DFT results

Sn2BaTe3 in Pmc2_1, (110) face, 8.2 Å thick by BEEF-vdW (remark: doubtful: it includes the strain energy of another functional's geometry) -> surface energy per unit area 0.30 J m⁻²
Mo2Si3C5 in Imm2, (010) face, 15.3 Å thick by MS1 (remark: doubtful: it includes the strain energy of another functional's geometry) -> surface energy per unit area 1.60 J m⁻²
SnPdAuAg in F-43m by r²SCAN -> atomic volume 17.7 Å³ per atom
HfSc4Mg3 in P4/mmm, (110) face, 11.4 Å thick by optB88-vdW -> calculated E_gap 0.00 eV
palmierite-type V2Sr3O8, Ti at the Sr position (10-fold site), substitution level 1/6 by mBEEF -> calculated largest spacing between adjacent energy levels near the Fermi level 2.536 eV, calculated electronic gap between occupied and empty levels 0.935 eV; vs experiment: undoped V2Sr3O8 (rhombohedral, R-3m): optical gap 3.85 eV (fundamental absorption boundary, optical absorption)
InPdSr in P-62m, (10-10) face, 13.0 Å thick by r²SCAN (remark: doubtful) -> density of states within about 0.2 eV of the Fermi energy 0.566 states/eV per atom
ZnNiPt2 in P4/mmm, Au at the Ni position, substitution level 1/8 by r²SCAN -> density of states within about 0.4 eV of the Fermi energy 0.630 states/eV per atom, spin polarization P close to the Fermi level -36.40 %, total spin moment ms of the cell 8.671 μB, highest spin magnetic moment among all atomic sites 0.877 μB
Nb4AlGeC2 in P-6m2, neutral Nb vacancy (site 2 of 2), 32-atom cell, from the pure elements by HSE (remark: doubtful: it includes the strain energy of another functional's geometry) -> formation enthalpy 4.49 eV
Nb2SrO6 in C2/m, Cl at the O position (site 1 of 3), substitution level 1/18 by GGA-PBEsol (remark: doubtful: two programs disagree under PBEsol) -> highest spin magnetic moment among all atomic sites 0.574 μB
Al3Cu2Ti in Pm by r²SCAN -> density of states within about 0.4 eV of the Fermi energy 0.383 states/eV per atom
Na2KSb, film with its surfaces parallel to the (110) planes, approx. thickness 8 Å, Li instead of the outermost Na by r²SCAN -> electron affinity χ 2.72 eV
NbNi2Te2Se in P21/m, sheet, 1 layer by HSE03+SOC -> density of states within about 0.2 eV of the Fermi energy 0.233 states/eV per atom
Ba2As in Fm-3m, (110) face, 10.9 Å thick by r²SCAN -> density of states within about 0.2 eV of the Fermi energy 0.689 states/eV per atom
In2ZnSe4 in P3m1, atomically thin sheet, 1-layer by r2SCAN+D3(BJ) -> heat of formation -0.61 eV atom⁻¹
IrPb4 in P4/nbm by LAK -> atomic volume 29.5 Å³ per atom
In8NiMg2 in P4/mmm, neutral interstitial C, 33-atom supercell, elemental reference states by PET-OMat-S (machine-learned potential) -> formation enthalpy 2.43 eV
Fe2Te in P-3m1, sheet, 1 layer by DFT-LDA (remark: doubtful) -> heat of formation 0.00 eV atom⁻¹
TiSc2B6 in P6/mmm, (10-10) face, 18.5 Å thick by r2SCAN+D3(BJ)-ATM -> density of states within about 0.2 eV of the Fermi energy 0.298 states/eV per atom
Bi2Te2Se in P2_1/m by r²SCAN -> heat of formation -0.24 eV atom⁻¹; vs experiment: Bi2Te2Se (R-3m): formation enthalpy -102 kJ/mol (at 298 K, by electromotive force measurements)
AgScNa2F6 in R3, neutral native F interstitial, supercell size: 30 atoms by r²SCAN -> maximum change in position of a host atom 0.945 Å
Ni4ScLa in F-43m by vdW-DF2 -> density of states within about 0.4 eV of the Fermi energy 0.716 states/eV per atom
ScAl2N3 in P3m1, neutral Sc vacancy (site 2 of 2), 48-atom cell by GGA-PBEsol (remark: doubtful) -> total spin moment ms of the cell 3 μB
In5P4Sb in I-4m2 by GGA-PBEsol -> c33 83.69 GPa, c44 37.15 GPa, ν (Hill average) 0.296, empirically estimated Vickers hardness 4.290 GPa
V2TaSi6 in C222, (001) face, 6.4 Å thick by r²SCAN -> density of states within about 0.2 eV of the Fermi energy 0.781 states/eV per atom